First-principles data

According to GGA-PBEsol, tetragonal Sn$_2$SSe (P4/mmm) has a V/N of 26.2 Å³ per atom.

According to r2SCAN meta-GGA, hexagonal LaThAg$_4$ (P6/mmm) (superlattice period 2 + 2) has a V/N of 23.8 Å³ per atom.

According to SCAN, orthorhombic PdAuBi$_8$ (C222) (remark: doubtful: it includes the strain energy of another functional's geometry) has a formation energy from the elements of 0.03 eV/atom.

At the GGA-PBEsol level, tetragonal CsNaAu$_2$ (P4/mmm) shows a formation energy from the elements of -0.18 eV/atom.

At the GGA-PBEsol level, Si6GeCSn4 (P-4m2) (1 + 1 superlattice) shows a formation energy from the elements of 0.37 eV/atom.

According to PET-OMAD-S (machine-learned potential), orthorhombic Ti$_2$Zr$_2$SiGe (Amm2) (superlattice period 1 + 1) has a formation energy from the elements of -0.74 eV/atom.

According to HSE06@PBE, a free-standing 2D crystal of AsSbSe$_2$Te (remark: doubtful) has an electron affinity χ of 4.38 eV.

According to PBEsol+D3, a free-standing 2D crystal of SnSSe (2L, parallel, top-layer Se over bottom-layer S) (remark: doubtful) has an electron affinity χ of 5.68 eV.

At the rev-vdW-DF2 level, trigonal WMoSe$_2$Te$_2$ (P3m1) shows a V/N of 22.8 Å³ per atom.

At the rev-vdW-DF2 level, monoclinic Ge$_4$SSe$_3$ (Pm) shows a V/N of 22.8 Å³ per atom.

According to GGA-PBEsol, hexagonal Mn$_3$Fe$_3$Sn$_2$ (P$\bar{6}$m2) has a formation energy from the elements of 0.05 eV/atom.

At the GGA-PBEsol level, cubic FeW (Pm$\bar{3}$m) (superlattice period 1 + 1) shows a formation energy from the elements of 0.17 eV/atom.

According to PET-OMat-S (machine-learned potential), Hf2ZrCB2 (P3m1) has a formation energy from the elements of -0.60 eV/atom.

According to r2SCAN meta-GGA, cubic Mo$_3$Ir (Pm$\bar{3}$n) has a formation energy from the elements of -0.11 eV/atom.

At the GGA-PBEsol level, orthorhombic In$_3$NAs$_2$ (Imm2) shows a unit cell dimension a of 4.025 Å, a b-axis lattice constant of 12.23 Å, a lattice parameter c of 5.656 Å, a crystal density of 6.063 g/cm³, a mean nearest-neighbor separation of 2.329 Å and a mean bond length at the N site for 4-fold coordination of 2.223 Å.

According to r²SCAN+D3(BJ), a sheet of SnSe2 (two layers, parallel, Se over a deeper Se) has a bilayer E$_{bind}$ per unit area of 0.282 J/m².

According to PBE+D3(BJ), a free-standing 2D crystal of InGaSeTe (two monolayers stacked with a 180° twist, tellurium above selenium) (remark: doubtful) has an ionization energy of 5.73 eV.

According to PBE+D3(BJ), a free-standing 2D crystal of PtO$_2$ (bilayer, parallel stacking, O over O) has a computed energy band gap of 1.54 eV.

According to GGA-PBEsol, trigonal Pb$_4$MnFeSe$_4$Te$_2$ (P3m1) (superlattice period 1 + 1) has a total magnetic moment per atom of 0.73 μB per atom.

At the SevenNet-l3i5 (machine-learned potential) level, rhombohedral ScYInGaN$_4$ (R$\bar{3}$m) (superlattice period 2 + 2) shows a formation energy from the elements of -0.80 eV/atom.

According to r2SCAN meta-GGA, orthorhombic Mg$_3$Zn$_3$S$_2$Se$_4$ (Pmn2$_1$) (superlattice period 2 + 2) has a m$_e$* of 0.20 m_0.

According to DFT-LDA, Ti4Al2BiSb (Pmm2) (2 + 2 superlattice) has a near-Fermi-level density of states (DOS, window half-width ≈ 0.4 eV) of 0.772 states/eV per atom.

At the HSE06 hybrid DFT level, a free-standing 2D crystal of SnS$_2$ (bilayer, parallel stacking, S over S) shows an electron affinity χ of 5.00 eV.

According to GGA-PBEsol, orthorhombic MnCrNi$_2$As$_2$ (Pmm2) (superlattice period 1 + 1) has a computed energy band gap of 0.00 eV.

According to GGA-PBEsol, Ni3Sn2Bi2 (Cm) has a mean bond length at the Bi site for 5-fold coordination of 2.732 Å.

At the rev-vdW-DF2 level, trigonal MoTaSe$_2$S$_2$ (P3m1) (superlattice period 4 + 4) (remark: doubtful) shows a near-Fermi-level density of states (DOS, window half-width ≈ 0.4 eV) of 0.368 states/eV per atom.

At the PBE+D3(BJ) level, trigonal Tl$_2$Ga$_2$SSe$_3$ (P3m1) shows a formation energy from the elements of -0.33 eV/atom.

According to revPBE, monoclinic LuScPBi (P2/m) (superlattice period 1 + 1) (remark: doubtful: it includes the strain energy of another functional's geometry) has a formation energy from the elements of -1.03 eV/atom.

According to GGA-PBEsol, B1 CsCl has a V/N of 41.1 Å³ per atom. As measured, it has a volume of 43.24 Å³/atom (diffraction).

At the rVV10 level, a sheet of WSeTe (two layers, turned 180°, Se over a hollow) shows a bilayer E$_{bind}$ per unit area of 0.402 J/m².

According to PBEsol+D3(BJ), a free-standing 2D crystal of LaLuGeI$_2$ (two monolayers stacked with a 180° twist, iodine above germanium) (remark: doubtful: the smearing may have much effect on the result) has an ionization energy of 4.43 eV.

According to GGA-PBE, Mg3In3SiGe (P1) (2 + 2 superlattice) has a near-Fermi-level density of states (DOS, window half-width ≈ 0.4 eV) of 0.372 states/eV per atom.